Computed values

Task: estimate the r²SCAN result for Mg6Si2N in Fm-3m, No. 225 (remark: metallic, and in good metals electrons carry most of the heat).
Answer: κe (Wiedemann–Franz, 300 K) 16 W/mK, B/G ratio 1.49, speed of longitudinal sound waves 7.39 km s⁻¹, S-wave velocity VS 4.40 km s⁻¹, vm 4.87 km s⁻¹, Debye temperature 566 K and κph,min 1.4 W/mK

Task: estimate the r²SCAN result for Zr5Ge3 in P63/mcm, No. 193 (remark: metallic, and in good metals electrons carry most of the heat).
Answer: κe (Wiedemann–Franz, 300 K) 17 W/mK, B/G ratio 1.61, speed of longitudinal sound waves 5.77 km s⁻¹, S-wave velocity VS 3.36 km s⁻¹, vm 3.73 km s⁻¹, Debye temperature 410 K and κph,min 0.95 W/mK

Task: estimate the r²SCAN result for Hf2MoAg in P4/mmm, No. 123 (remark: metallic, and in good metals electrons carry most of the heat).
Answer: κe (Wiedemann–Franz, 300 K) 34 W/mK, B/G ratio 2.87, speed of longitudinal sound waves 4.02 km s⁻¹, S-wave velocity VS 1.96 km s⁻¹, vm 2.20 km s⁻¹, Debye temperature 246 K and κph,min 0.62 W/mK

Task: estimate the r²SCAN result for Zr6Pd7Al16 in Fm-3m, No. 225 (remark: metallic, and in good metals electrons carry most of the heat).
Answer: κe (Wiedemann–Franz, 300 K) 15 W/mK, B/G ratio 1.57, speed of longitudinal sound waves 6.57 km s⁻¹, S-wave velocity VS 3.86 km s⁻¹, vm 4.28 km s⁻¹, Debye temperature 502 K and κph,min 1.2 W/mK

Task: estimate the r²SCAN result for Cu3Au-type MnPd3 (remark: metallic, and in good metals electrons carry most of the heat).
Answer: electronic thermal conductivity at room temperature from the Wiedemann–Franz law (PBEsol) 43 W/mK, B/G ratio 2.87, speed of longitudinal sound waves 4.76 km s⁻¹, S-wave velocity VS 2.32 km s⁻¹, vm 2.61 km s⁻¹, Debye temperature 316 K and κph,min 0.87 W/mK

Q: What does r²SCAN give for LaPd2Ag3 in P6/mmm, No. 191 (remark: metallic, and in good metals electrons carry most of the heat)?
A: The κe (Wiedemann–Franz, 300 K) is 52 W/mK, the B/G ratio is 2.75, the speed of longitudinal sound waves is 4.07 km s⁻¹, the S-wave velocity VS is 2.01 km s⁻¹, the vm is 2.26 km s⁻¹, the Debye temperature is 249 K and the κph,min is 0.61 W/mK.

Q: What does r²SCAN give for Ni2In-type MnPtGa (remark: metallic, and in good metals electrons carry most of the heat)?
A: The electronic thermal conductivity at room temperature from the Wiedemann–Franz law (PBEsol) is 56 W/mK, the B/G ratio is 3.16, the speed of longitudinal sound waves is 4.27 km s⁻¹, the S-wave velocity VS is 2.01 km s⁻¹, the vm is 2.27 km s⁻¹, the Debye temperature is 273 K and the κph,min is 0.76 W/mK.

Task: estimate the r²SCAN result for TaZnAl2 in I4/mmm, No. 139 (remark: metallic, and in good metals electrons carry most of the heat).
Answer: κe (Wiedemann–Franz, 300 K) 44 W/mK, B/G ratio 1.49, speed of longitudinal sound waves 5.82 km s⁻¹, S-wave velocity VS 3.46 km s⁻¹, vm 3.84 km s⁻¹, Debye temperature 457 K and κph,min 1.1 W/mK

Q: What does r²SCAN give for MgAu2Al in P4/mmm, No. 123 (remark: metallic, and in good metals electrons carry most of the heat)?
A: The κe (Wiedemann–Franz, 300 K) is 73 W/mK, the B/G ratio is 3.56, the speed of longitudinal sound waves is 3.79 km s⁻¹, the S-wave velocity VS is 1.71 km s⁻¹, the vm is 1.93 km s⁻¹, the Debye temperature is 225 K and the κph,min is 0.62 W/mK.

Q: What does r²SCAN give for SrMgAl4 in P6/mmm (remark: metallic, and in good metals electrons carry most of the heat)?
A: The κe (Wiedemann–Franz, 300 K) is 45 W/mK, the B/G ratio is 1.89, the speed of longitudinal sound waves is 5.51 km s⁻¹, the S-wave velocity VS is 3.07 km s⁻¹, the vm is 3.42 km s⁻¹, the Debye temperature is 361 K and the κph,min is 0.81 W/mK.

Task: estimate the r2SCAN+rVV10 result for ScBi in P63/mmc (remark: metallic, and in good metals electrons carry most of the heat).
Answer: electronic part of the thermal conductivity (WF law, r2SCAN, 300 K) 31 W/mK, B/G ratio 1.66, speed of longitudinal sound waves 3.91 km s⁻¹, S-wave velocity VS 2.26 km s⁻¹, vm 2.51 km s⁻¹, Debye temperature 248 K and κph,min 0.52 W/mK

Task: estimate the r²SCAN result for Co3Ir in Imm2, No. 44 (remark: metallic, and in good metals electrons carry most of the heat).
Answer: electronic thermal conductivity at room temperature from the Wiedemann–Franz law (PBEsol) 43 W/mK, B/G ratio 2.36, speed of longitudinal sound waves 5.34 km s⁻¹, S-wave velocity VS 2.78 km s⁻¹, vm 3.11 km s⁻¹, Debye temperature 407 K and κph,min 1.2 W/mK

Q: What does r2SCAN+rVV10 give for La3Te4 in I-43d, No. 220 (remark: metallic, and in good metals electrons carry most of the heat)?
A: The electronic part of the thermal conductivity (WF law, r2SCAN, 300 K) is 2.8 W/mK, the B/G ratio is 2.27, the speed of longitudinal sound waves is 3.64 km s⁻¹, the S-wave velocity VS is 1.92 km s⁻¹, the vm is 2.14 km s⁻¹, the Debye temperature is 201 K and the κph,min is 0.41 W/mK.
Experiment gives La3Te4 (I-43d) a Debye temperature of 205 K (calorimetric, low-temperature heat capacity).

Q: What does r²SCAN give for Ni3Ge in P63/mmc, No. 194 (remark: metallic, and in good metals electrons carry most of the heat)?
A: The κe (Wiedemann–Franz, 300 K) is 55 W/mK, the B/G ratio is 2.95, the speed of longitudinal sound waves is 5.78 km s⁻¹, the S-wave velocity VS is 2.79 km s⁻¹, the vm is 3.14 km s⁻¹, the Debye temperature is 420 K and the κph,min is 1.3 W/mK.

Q: What does r²SCAN give for LaCu2Al3 in P6/mmm, No. 191 (remark: metallic, and in good metals electrons carry most of the heat)?
A: The κe (Wiedemann–Franz, 300 K) is 45 W/mK, the B/G ratio is 1.52, the speed of longitudinal sound waves is 5.83 km s⁻¹, the S-wave velocity VS is 3.45 km s⁻¹, the vm is 3.82 km s⁻¹, the Debye temperature is 438 K and the κph,min is 1.0 W/mK.

Task: estimate the r²SCAN result for HfMn2Al5 in I4/mmm, No. 139 (remark: metallic, and in good metals electrons carry most of the heat).
Answer: electronic thermal conductivity at room temperature from the Wiedemann–Franz law (PBEsol) 32 W/mK, B/G ratio 1.12, speed of longitudinal sound waves 6.27 km s⁻¹, S-wave velocity VS 4.01 km s⁻¹, vm 4.41 km s⁻¹, Debye temperature 530 K and κph,min 1.3 W/mK

Q: What does r²SCAN give for Pd5SnAs in P4/mmm, No. 123 (remark: metallic, and in good metals electrons carry most of the heat)?
A: The κe (Wiedemann–Franz, 300 K) is 33 W/mK, the B/G ratio is 3.99, the speed of longitudinal sound waves is 4.49 km s⁻¹, the S-wave velocity VS is 1.95 km s⁻¹, the vm is 2.20 km s⁻¹, the Debye temperature is 258 K and the κph,min is 0.73 W/mK.

Q: What does r²SCAN give for eta-manganese(II) nitride in I4/mmm, No. 139 (remark: metallic, and in good metals electrons carry most of the heat)?
A: The electronic thermal conductivity at room temperature from the Wiedemann–Franz law (PBEsol) is 12 W/mK, the B/G ratio is 1.49, the speed of longitudinal sound waves is 6.58 km s⁻¹, the S-wave velocity VS is 3.92 km s⁻¹, the vm is 4.34 km s⁻¹, the Debye temperature is 589 K and the κph,min is 1.7 W/mK.

Task: estimate the r²SCAN result for Zr2Cu2Si2AsP in P4mm, No. 99 (remark: metallic, and in good metals electrons carry most of the heat).
Answer: κe (Wiedemann–Franz, 300 K) 43 W/mK, B/G ratio 1.56, speed of longitudinal sound waves 6.43 km s⁻¹, S-wave velocity VS 3.78 km s⁻¹, vm 4.19 km s⁻¹, Debye temperature 498 K and κph,min 1.2 W/mK

Q: What does r²SCAN give for LaRh2Si2N in I4/mmm, No. 139 (remark: metallic, and in good metals electrons carry most of the heat)?
A: The κe (Wiedemann–Franz, 300 K) is 25 W/mK, the B/G ratio is 2.20, the speed of longitudinal sound waves is 6.28 km s⁻¹, the S-wave velocity VS is 3.34 km s⁻¹, the vm is 3.73 km s⁻¹, the Debye temperature is 442 K and the κph,min is 1.1 W/mK.

Task: estimate the r²SCAN result for BaAg2Ge2 in I4/mmm, No. 139 (remark: metallic, and in good metals electrons carry most of the heat).
Answer: κe (Wiedemann–Franz, 300 K) 43 W/mK, B/G ratio 1.83, speed of longitudinal sound waves 3.92 km s⁻¹, S-wave velocity VS 2.20 km s⁻¹, vm 2.45 km s⁻¹, Debye temperature 256 K and κph,min 0.57 W/mK

Task: estimate the r²SCAN result for Sc2GeTe in R-3m (remark: metallic, and in good metals electrons carry most of the heat).
Answer: electronic thermal conductivity at room temperature from the Wiedemann–Franz law (PBEsol) 37 W/mK, B/G ratio 1.58, speed of longitudinal sound waves 5.07 km s⁻¹, S-wave velocity VS 2.97 km s⁻¹, vm 3.29 km s⁻¹, Debye temperature 343 K and κph,min 0.75 W/mK

Q: What does r2SCAN+rVV10 give for La2Ir in P-3m1, No. 164 (remark: metallic, and in good metals electrons carry most of the heat)?
A: The electronic part of the thermal conductivity (WF law, r2SCAN, 300 K) is 23 W/mK, the B/G ratio is 2.44, the speed of longitudinal sound waves is 2.36 km s⁻¹, the S-wave velocity VS is 1.22 km s⁻¹, the vm is 1.36 km s⁻¹, the Debye temperature is 125 K and the κph,min is 0.25 W/mK.

Q: What does r²SCAN give for CaNi3AgB in P6/mmm, No. 191 (remark: metallic, and in good metals electrons carry most of the heat)?
A: The κe (Wiedemann–Franz, 300 K) is 63 W/mK, the B/G ratio is 2.23, the speed of longitudinal sound waves is 5.42 km s⁻¹, the S-wave velocity VS is 2.87 km s⁻¹, the vm is 3.21 km s⁻¹, the Debye temperature is 401 K and the κph,min is 1.1 W/mK.

Task: estimate the r²SCAN result for BaPt2Al2 in I4/mmm, No. 139 (remark: metallic, and in good metals electrons carry most of the heat).
Answer: κe (Wiedemann–Franz, 300 K) 49 W/mK, B/G ratio 2.23, speed of longitudinal sound waves 3.14 km s⁻¹, S-wave velocity VS 1.66 km s⁻¹, vm 1.86 km s⁻¹, Debye temperature 198 K and κph,min 0.46 W/mK

Task: estimate the r²SCAN result for ScPd2Cu in P4/mmm (remark: metallic, and in good metals electrons carry most of the heat).
Answer: κe (Wiedemann–Franz, 300 K) 43 W/mK, B/G ratio 2.65, speed of longitudinal sound waves 5.04 km s⁻¹, S-wave velocity VS 2.52 km s⁻¹, vm 2.83 km s⁻¹, Debye temperature 342 K and κph,min 0.93 W/mK

Q: What does r²SCAN give for CaIn2 in P63/mmc, No. 194 (remark: metallic, and in good metals electrons carry most of the heat)?
A: The κe (Wiedemann–Franz, 300 K) is 24 W/mK, the B/G ratio is 1.33, the speed of longitudinal sound waves is 4.06 km s⁻¹, the S-wave velocity VS is 2.49 km s⁻¹, the vm is 2.74 km s⁻¹, the Debye temperature is 272 K and the κph,min is 0.56 W/mK.

Task: estimate the r²SCAN result for TiTa3C4 in Pm-3m (remark: metallic, and in good metals electrons carry most of the heat).
Answer: κe (Wiedemann–Franz, 300 K) 46 W/mK, B/G ratio 1.39, speed of longitudinal sound waves 7.22 km s⁻¹, S-wave velocity VS 4.38 km s⁻¹, vm 4.84 km s⁻¹, Debye temperature 650 K and κph,min 1.8 W/mK

Q: What does r²SCAN give for ScMg2ZrCu2Au2 in P-4m2, No. 115 (remark: metallic, and in good metals electrons carry most of the heat)?
A: The κe (Wiedemann–Franz, 300 K) is 24 W/mK, the B/G ratio is 2.80, the speed of longitudinal sound waves is 4.31 km s⁻¹, the S-wave velocity VS is 2.12 km s⁻¹, the vm is 2.38 km s⁻¹, the Debye temperature is 274 K and the κph,min is 0.71 W/mK.

Task: estimate the r²SCAN result for Y2MgZn in P4/mmm, No. 123 (remark: metallic, and in good metals electrons carry most of the heat).
Answer: κe (Wiedemann–Franz, 300 K) 10 W/mK, B/G ratio 1.65, speed of longitudinal sound waves 4.60 km s⁻¹, S-wave velocity VS 2.66 km s⁻¹, vm 2.96 km s⁻¹, Debye temperature 301 K and κph,min 0.65 W/mK

Q: What does r²SCAN give for TbNiGe3 in Cmmm, No. 65 (remark: metallic, and in good metals electrons carry most of the heat)?
A: The κe (Wiedemann–Franz, 300 K) is 25 W/mK, the B/G ratio is 1.53, the speed of longitudinal sound waves is 4.99 km s⁻¹, the S-wave velocity VS is 2.95 km s⁻¹, the vm is 3.27 km s⁻¹, the Debye temperature is 372 K and the κph,min is 0.89 W/mK.

Task: estimate the r²SCAN result for Zr2NiSi in P21/m, No. 11 (remark: metallic, and in good metals electrons carry most of the heat).
Answer: κe (Wiedemann–Franz, 300 K) 12 W/mK, B/G ratio 2.16, speed of longitudinal sound waves 6.02 km s⁻¹, S-wave velocity VS 3.22 km s⁻¹, vm 3.60 km s⁻¹, Debye temperature 413 K and κph,min 1.0 W/mK